Compound  Symmetry  Case  expt.  Functional  Result
BaNb2O3(PO4)2  R-3m, No. 166  -  -  G0W0@r2SCAN (with r2SCAN's spin-orbit coupling added)  calculated direct bandgap E_g,dir (G0W0 with SOC) 4.18 eV; calculated G₀W₀+SOC gap difference E_g(direct) − E_g(fundamental) 0.00 eV
In4SnSe2S6  R3m, No. 160  -  -  r2SCAN+rVV10  mean atomic volume 24.3 Å³ per atom
LiW3Si6  P4/nmm, No. 129  (001) surface plane  -  r2SCAN+rVV10  specific surface energy 0.52 J m-2
La2AlO3N  I4mm, No. 107  -  -  r2SCAN  net spin moment 0.00 μB/atom
MgHgZn2Te4  I-42m, No. 121  -  -  r2SCAN+rVV10  mean atomic volume 30.9 Å³ per atom
BiCuW2O8  P2/c  -  BiCuW2O8 (P1): volume 13.12 Å³/atom (diffraction)  HSEsol  mean atomic volume 12.5 Å³ per atom
SrZr2CN2  P-3m1, No. 164  (01-14) surface plane  -  r2SCAN  specific surface energy 1.05 J m-2
ordered Hf0.5Ti0.5O2  P21/c, No. 14  -  Hf0.5Ti0.5O2 (columbite-type (alpha-PbO2), disordered cations, Pbcn): bulk modulus 147 GPa (ceramic, 300 K, high-pressure x-ray diffraction)  r2SCAN  incompressibility 117 GPa
CaPtGa2  Cmcm, No. 63  (010) surface plane  -  r2SCAN  work function φ 2.75 eV
Cs2Rb2PdTe2Cl2  Cmmm, No. 65  -  -  DD-r2SCANH with spin-orbit coupling  DD-r²SCANH E_g(min. direct) − E_g(fundamental) 0.94 eV
Na6SeS5  P31m, No. 157  -  -  r2SCAN+rVV10  net spin moment 0.00 μB/atom
La16AgBiIn14O48  P-1, No. 2  -  -  r2SCANh  mean atomic volume 14.1 Å³ per atom